{"formula": "hexagonal BaI₂", "sg": "P6̄2m", "xc": "revPBE+D3(BJ)", "calculated band-gap energy [eV]": 3.04}
{"formula": "rhombohedral InAl₄N₅", "sg": "R3̄m", "case": "-1.5% biaxial strain in the (0001) plane", "xc": "AM05", "calculated band-gap energy [eV]": 2.70, "experiment": "Al0.8In0.2N (alloy, P63mc): band gap 4.44 eV (film, in the basal plane, 300 K, spectroscopic ellipsometry)"}
{"formula": "trigonal GeBi₄Te₇", "sg": "P3̄m1", "case": "+1% biaxial strain in the (0001) plane, other dimensions held", "xc": "DFT (LDA)", "calculated band-gap energy [eV]": 0.32, "experiment": "unstrained GeBi4Te7 (P-3m1): band gap 0.21 eV (electrical resistivity)"}
{"formula": "cubic Ca₃PbS", "sg": "Pm3̄m", "case": "at 1 GPa", "xc": "PBE0", "calculated band-gap energy [eV]": 1.04}
{"formula": "Na₂SO₄ (V)", "xc": "DFT-PBE", "calculated band-gap energy [eV]": 4.99}
{"formula": "rhombohedral In₆MoO₁₂", "sg": "R3̄", "xc": "DFT-PBE", "calculated band-gap energy [eV]": 2.14}
{"formula": "MoReS₂Se₂", "case": "atomically thin sheet, +1.5% biaxial strain in its plane", "xc": "DFT (r2SCAN)", "calculated band-gap energy [eV]": 0.00}
{"formula": "rhombohedral SmLa", "sg": "R3̄m", "xc": "DFT-PBEsol", "calculated band-gap energy [eV]": 0.00}